{"compound": "rock-salt EuTe", "space_group": "Fm3̄m", "experiment": "Debye temperature 189 K (NaCl type, from elastic constants)", "method": "rev-vdW-DF2", "longitudinal sound velocity [km s⁻¹]": 3.22, "transverse sound velocity [km s⁻¹]": 1.93, "θD [K]": 189}
{"compound": "chalcostibite CuSbS2", "space_group": "Pnma", "experiment": "formation enthalpy -119 kJ/mol (298 K, EMF)", "method": "BEEF-vdW", "ΔHf [eV atom⁻¹]": -0.26}
{"compound": "orthorhombic CaCl₂", "space_group": "Pnnm", "experiment": "volume 28.09 Å³/atom (diffraction)", "method": "MS2", "volume [Å3/atom]": 28.2}
{"compound": "NaSb", "space_group": "P2₁/c", "system": "at the r2SCAN+rVV10 geometry", "experiment": "band gap 0.8 eV (monoclinic, approximate)", "method": "G0W0 from r2SCAN", "computed electronic band gap [eV]": 1.12}
{"compound": "L12 CrPt₃", "experiment": "volume 14.52 Å³/atom (diffraction)", "method": "r2SCANh", "volume [Å3/atom]": 14.8}
{"compound": "BNaO₈Si₃", "space_group": "P1̄", "method": "MS2", "computed electronic band gap [eV]": 5.70}
{"compound": "ClOV", "space_group": "Pmmn", "experiment": "volume 16.44 Å³/atom (diffraction)", "method": "SCAN", "volume [Å3/atom]": 16.7}
{"compound": "chalcopyrite P₂SnZn", "method": "r2SCAN0", "frequency of the highest optical mode at Γ with LO–TO splitting [cm-1]": 379}
{"compound": "Ba₃Gd₂P₄S₁₆", "space_group": "Pbcn", "experiment": "volume 24.87 Å³/atom (293 K, diffraction)", "method": "BLYP", "volume [Å3/atom]": 28.2}
{"compound": "CdI2-type Cl₂Ti", "space_group": "P3̄m1", "method": "DFT (r2SCAN)", "computed minimum direct energy gap [eV]": 0.97}
{"compound": "long-period superstructure ε-Cu₃Sn", "experiment": "volume 14.27 Å³/atom (293 K, diffraction)", "method": "vdW-DF2", "volume [Å3/atom]": 17.0}
{"compound": "orthorhombic SiS2", "space_group": "Ibam", "method": "PBE0", "computed minimum direct energy gap [eV]": 5.43}
{"compound": "rhombohedral BiFeO₃", "space_group": "R3c", "experiment": "C11 215 GPa (by acoustic pump-probe spectroscopy, on a single crystal)", "method": "PBE+U", "aggregate shear modulus [GPa]": 39.3, "polycrystalline Young's modulus E [GPa]": 104, "polycrystalline Poisson's ratio ν": 0.325, "elastic stiffness c11 [GPa]": 204, "elastic stiffness c12 [GPa]": 108, "elastic stiffness c13 [GPa]": 44.8}
{"compound": "Magnéli phase O₇V₄", "experiment": "formation enthalpy -2692 kJ/mol (powder, 298.15 K, combustion calorimetry)", "method": "revPBE+D3", "ΔHf [eV atom⁻¹]": -2.19}
{"compound": "Cs₂MgSe₈Sn₃", "space_group": "P2₁2₁2₁", "experiment": "a = 7.905, b = 12.766, c = 18.474 Å (293 K, diffraction, on the paper's own axes)", "method": "optB86b-vdW", "a-axis length [Å]": 7.918, "b [Å]": 12.600, "c-axis length [Å]": 18.582}
{"compound": "rock-salt CeN", "experiment": "a = 5.01 Å (NaCl type)", "method": "revPBE", "a-axis length [Å]": 5.081}